First-principles data

According to PBEsol, monoclinic Ru6Ta5Ti (space group P2/m, no. 10) (under an applied pressure of 3 GPa) has a mean atomic volume of 15.1 A^3/atom.
According to PBE+D3(BJ), trigonal ordered GaP0.5As0.5 (space group P3m1, no. 156) has a mean atomic volume of 21.9 A^3/atom.
According to PBE, rhombohedral Sn3PbS4 (space group R-3m, no. 166) (under an applied pressure of 6 GPa) has a mean atomic volume of 23.2 A^3/atom.
At the r2SCAN level, orthorhombic Ti2ZrPb3O9 (space group Cmmm, no. 65) shows a mean atomic volume of 13.0 A^3/atom.
According to SevenNet-0 (machine-learned potential), tetragonal BiTiSr2O6 (space group P4/mmm, no. 123) has a mean atomic volume of 14.5 A^3/atom.
According to PBE, trigonal ordered In0.5Ga0.25Al0.25Sb (space group P3m1, no. 156) has a mean atomic volume of 33.2 A^3/atom.
According to r2SCAN, cubic diamond (C) (under an applied pressure of 2 GPa) has a mean atomic volume of 5.6 A^3/atom. When C (Fd-3m) at ambient pressure is measured, the volume is 5.67 Å³/atom (283 K, diffraction).
According to PET-OMat-S (machine-learned potential), orthorhombic SnHfO4 (space group Cmmm, no. 65) ((010)-plane biaxial strain: +0.8%) has a mean atomic volume of 12.9 A^3/atom.
At the PBE level, LuAuGe (space group P63mc) (+1.5% uniaxial strain along [11-20]) shows a mean atomic volume of 20.6 A^3/atom. In the lab, unstrained LuAuGe (P63mc) shows a volume of 19.68 Å³/atom (diffraction).
According to rev-vdW-DF2, 1T-IrTe2 ((11-20)-plane biaxial strain: -1.5%) has a mean atomic volume of 25.2 A^3/atom. In the lab, unstrained IrTe2 (C2) shows a volume of 23.77 Å³/atom (100 K, diffraction).
At the PBEsol+D3(BJ) level, hexagonal Hg2Sr (space group P6/mmm, no. 191) shows a mean atomic volume of 26.1 A^3/atom. In the lab, Hg2Sr (P6/mmm) shows a volume of 27.13 Å³/atom (diffraction).
At the PBEsol level, cubic MoO3 shows a mean atomic volume of 13.6 A^3/atom. Measurements on MoO3 (Pnma) find a volume of 12.69 Å³/atom (diffraction).
At the PET-MAD-S 1.6+D3(BJ) (machine-learned potential) level, orthorhombic HgCs2Te2 (space group Pbam, no. 55) shows a mean atomic volume of 47.5 A^3/atom.
At the PET-OMAD-S (machine-learned potential) level, Cu2InGaO4 (space group C2/m) (+1% uniaxial strain along [001]) shows a mean atomic volume of 12.3 A^3/atom.
At the r2SCAN+D4 level, cubic Sb (space group Fm-3m, no. 225) shows a mean atomic volume of 26.7 A^3/atom. Experimentally, it has a volume of 24.49 Å³/atom (diffraction).
According to MACE-MPA-0 (machine-learned potential), orthorhombic NiPdCoMn (space group Pmm2, no. 25) has a mean atomic volume of 12.9 A^3/atom.
According to MACE-MPA-0 (machine-learned potential), SnMoO4 (space group Cmmm) (+0.5% biaxial strain in the (001) plane) has a mean atomic volume of 12.4 A^3/atom.
According to optB88-vdW, trigonal ordered GeS1.5Se0.5 (space group P3m1, no. 156) has a mean atomic volume of 21.2 A^3/atom.
At the PBE level, α-ZrSi (space group Pnma) (-1.5% biaxial strain in the (010) plane) shows a mean atomic volume of 17.4 A^3/atom. As measured, unstrained ZrSi (Pnma) has a volume of 17.41 Å³/atom (diffraction).
At the revPBE+D3(BJ)-ATM level, tetragonal ScAsO4 (space group I-4, no. 82) shows a mean atomic volume of 20.4 A^3/atom.
At the MACE-MPA-0 (machine-learned potential) level, monoclinic Ta2ZrC3 (space group C2/m, no. 12) shows a mean atomic volume of 11.7 A^3/atom.
According to PBEsol, rhombohedral Mg2AsI (space group R3m, no. 160) (uniaxial strain ε = -3% along [11-20]) has a mean atomic volume of 30.9 A^3/atom.
According to MACE-MPA-0 (machine-learned potential), rhombohedral In3BiO6 (space group R3, no. 146) ((11-20)-plane biaxial strain: -2%) has a mean atomic volume of 13.8 A^3/atom.
At the MACE-MPA-0 (machine-learned potential) level, rhombohedral SnHfZn2O6 (space group R3, no. 146) ((10-10)-plane biaxial strain: +0.8%) shows a mean atomic volume of 12.0 A^3/atom.